{"compound": "zinc silicon nitride (ZnSiN₂)", "space_group": "R3m", "system": "N-site S (SN) (next to 1 Si), 1 of 14 replaced", "method": "LAK", "remark": "doubtful: it includes the strain energy of another functional's geometry", "ΔE_sub [eV]": 2.8}
{"compound": "tin(IV) oxide (SnO₂)", "system": "thin (010)-oriented layer, roughly 12 Å in thickness, outermost O sites occupied by Se", "method": "DFT-PBE", "density of states within about 0.2 eV of the Fermi energy [states/eV per atom]": 0.084}
{"compound": "ordered Mg₀.₅Zn₀.₅SiP₂", "space_group": "P2₁", "method": "DFT-PBE", "calculated bandgap [eV]": 1.5}
{"compound": "rock-salt CaTe", "space_group": "Fm-3m", "system": "(110) surface, 20.0 Å film", "method": "DFT-PBEsol", "E_vac − E_VBM [eV]": 4.3}
{"compound": "ordered Ge₀.₅Si₀.₅O₂", "space_group": "P2₁/c", "system": "neutral O vacancy defect (VO) (next to 2 Ge and 1 Si), 36-atom supercell, referenced to the pure elements", "method": "DFT-PBE", "remark": "doubtful: it includes the strain energy of another functional's geometry", "energy of formation [eV]": 4.4}
{"compound": "W₃S₄Se₂", "space_group": "Cm", "method": "PBE+D3(BJ)", "harmonic average of the effective mass of holes over crystal directions [mₑ]": 0.689}
{"compound": "ordered MnSe₀.₅Te₀.₅", "space_group": "Cm", "system": "neutral Te vacancy defect (VTe), 32-atom supercell", "method": "HSE03", "total spin magnetic moment of the cell [μ_B]": 0.000, "largest local magnetic moment (spin contribution) [μ_B]": 4.448}
{"compound": "ordered Hg₀.₅Zn₀.₅S₀.₅Se₀.₅", "space_group": "R3m", "method": "MACE-MPA-0 (machine-learned potential)", "mean atomic volume [A^3/atom]": 25}
{"compound": "boron monophosphide (BP)", "space_group": "I4̄m2", "system": "B-site Si (SiB), doped at 1 in 16, biaxially strained by +1.5% in the (001) plane", "method": "MACE-MPA-0 (machine-learned potential)", "ΔE_sub [eV]": 1.2}
{"compound": "TaW2", "space_group": "Fmmm", "system": "(100) surface, 8.0 Å film", "method": "DFT-PBE", "remark": "doubtful: the cells may differ in a second way, such as a distortion that only some of them made, so their differences needn't come from the stated change", "density of states within about 0.2 eV of the Fermi energy [states/eV per atom]": 0.981}
{"compound": "alpha-GeSe", "space_group": "Pnma", "system": "sheet, 3 layers", "method": "rev-vdW-DF2", "E_vac − E_VBM [eV]": 4.7, "observed": "GeSe (orthorhombic (GeS-type, Pnma)): ionisation energy 5.47 eV (photoemission)"}
{"compound": "ordered GaP₀.₂As₀.₈", "space_group": "R3m", "method": "DFT-PBEsol", "effective mass of electrons [mₑ]": 0.04}